First-principles data

With HSE06, we obtain for ordered Ba0.5Ca0.5ZnBiH [Pm] (2 + 2 superlattice) a crystallographic density D_x of 6.608 g/cm³, a nearest-neighbor distance averaged over all atoms of 2.183 angstrom, a unit cell dimension a of 5.114 angstrom, a lattice constant b of 4.570 angstrom, a unit-cell parameter c of 15.66 angstrom and a conventional unit-cell parameter β of 90.27 degrees. Calculations on CoIr2PdGe4 [Pm] with SevenNet-l3i5 (machine-learned potential) yield a ΔE_f of -0.34 eV per atom. Calculations on GeS2 (germanium disulfide) [P42/nmc] with r²SCAN+D3(BJ) yield a ΔE_f of -0.44 eV per atom. Experiment gives GeS2 (phase not stated) a formation enthalpy of -125.4 kJ/mol (298 K). With r2SCAN, we obtain for Cu3Ni3Li2 [R-3m] (1 + 1 superlattice) a ΔE_f of 0.04 eV per atom. Calculations on PtCo4 [I4/m] with PBEsol yield a density of states N(E) averaged over approximately E_F ± 0.4 eV of 1.167 states/eV per atom, a spin polarization near E_F of -54.18 % and a maximum spin magnetic moment on a single atom of 1.664 μB. Calculations on MgZrO3 [R3c] with r2SCAN yield a ΔE_f of -3.45 eV per atom. With LDA, we obtain for LuKF4 [P4/mmm] a ΔE_f of -3.87 eV per atom. Calculations on rock salt indium phosphide with HSE12 yield a calculated E_gap of 0.00 eV. Experiment gives InP (F-43m) a band gap of 1.35 eV (300 K). With PBEsol, we obtain for Ir2GaSn [P-6m2] a ΔE_f of -0.18 eV per atom. With HSE06, we obtain for ordered Mo0.5W0.5BO4 [P-4] (1 + 1 superlattice) a total magnetic moment per atom of 0.17 μB per atom. With SOGGA, we obtain for ZnWN2 [P63mc] a cell volume per atom of 10.4 A^3/atom. With r2SCAN, we obtain for Ta4WRu3 [P4/mmm] a crystallographic density D_x of 15.73 g/cm³, a nearest-neighbor distance averaged over all atoms of 2.734 angstrom, a unit cell dimension a of 3.188 angstrom, a unit-cell parameter c of 12.58 angstrom and an average distance between Ta and its 8 nearest neighbours of 2.749 angstrom. With r²SCAN+rVV10, we obtain for cubic antiperovskite Sr3SnO a ΔE_f of -1.75 eV per atom. With r2SCAN, we obtain for TiV2MoN2 [Imm2] a unit cell dimension a of 4.082 angstrom, a lattice constant b of 4.212 angstrom, a unit-cell parameter c of 7.828 angstrom, a crystallographic density D_x of 6.755 g/cm³, a nearest-neighbor distance averaged over all atoms of 2.023 angstrom and an average distance between Ti and its 3 nearest neighbours of 2.037 angstrom. Calculations on Zr6CdIn [Pm-3] (1 + 1 superlattice) with v2-sregTM (remark: doubtful: the average over energy may be far from the value at the Fermi level itself, and can even change the other way) yield a density of states N(E) averaged over approximately E_F ± 0.4 eV of 0.985 states/eV per atom. With r2SCAN, we obtain for Cu2PdAuSn2 [I4mm] (1 + 1 superlattice) a density of states N(E) averaged over approximately E_F ± 0.4 eV of 0.308 states/eV per atom. With WC, we obtain for Co2ZrGe2 [I4/mmm] a density of states N(E) averaged over approximately E_F ± 0.4 eV of 0.739 states/eV per atom. With r2SCAN, we obtain for Ni6SnSb [Fm-3m] (1 + 1 superlattice) a cell volume per atom of 12.6 A^3/atom. Calculations on cubic calcium metagermanate perovskite with HSE06 yield a m_e* of 0.24 m_0. With r2SCAN, we obtain for Sc3BiSbTe [P2/c] (2 + 2 superlattice) a density of states N(E) averaged over approximately E_F ± 0.4 eV of 0.437 states/eV per atom. With r2SCAN, we obtain for Sc2Ru [P4/mmm] a density of states N(E) averaged over approximately E_F ± 0.4 eV of 0.853 states/eV per atom. With PBEsol, we obtain for TiSnO4 [P2/c] (1 + 1 superlattice) a strong-absorption onset (α = 10 μm⁻¹) of 3.142 eV, a reflectance at 589 nm of 20.47 %, a k at 589 nm of 0.000, an optical constant n at 193 nm of 2.141 and a k at 193 nm of 1.103. Calculations on HfTiCl6 [P-31m] with rev-vdW-DF2 yield a density of states N(E) averaged over approximately E_F ± 0.4 eV of 0.510 states/eV per atom. With SevenNet-l3i5 (machine-learned potential), we obtain for Ca2AgO3 [C2/m] a bulk modulus B_0 of 84 GPa. With r²SCAN+D3(BJ), we obtain for an ultrathin sheet of ErHCl (two layers, parallel, Cl over Cl) a density of states N(E) averaged over approximately E_F ± 0.2 eV of 2.080 states/eV per atom, a spin polarization near E_F of -97.16 %, a maximum spin magnetic moment on a single atom of 2.789 μB and a binding energy per unit area between the two layers of 0.161 J/m^2. Calculations on B19 TiAu martensite with HSE06 yield a density of states N(E) averaged over approximately E_F ± 0.4 eV of 0.531 states/eV per atom, a spin polarization near E_F of -5.17 % and a maximum spin magnetic moment on a single atom of 1.126 μB. Measurements on it find an ordered moment of 0.15 μB (orthorhombic Pmma, for Ti, neutron diffraction). Calculations on PbS2 (lead(IV) sulfide) [Pnnm] with PBEsol yield a cell volume per atom of 27.2 A^3/atom. Calculations on TiNbW2C3 [Cm] (1 + 1 superlattice) with PET-MAD-S 1.6 (machine-learned potential) yield a cell volume per atom of 11.5 A^3/atom. Calculations on ordered Sr0.5Ca0.5GeN [P4mm] (1 + 1 superlattice) with LDA yield a density of states N(E) averaged over approximately E_F ± 0.4 eV of 0.175 states/eV per atom. With HSE06, we obtain for YAgO2 [P63/mmc] a ΔE_f of -2.43 eV per atom. Calculations on Ta2Si (ditantalum silicide) [I4/mcm] with HSE03 yield a cell volume per atom of 16.0 A^3/atom. With HSE12+SOC, we obtain for TaNbPd2 [Pmma] (1 + 1 superlattice) a calculated E_gap of 0.00 eV.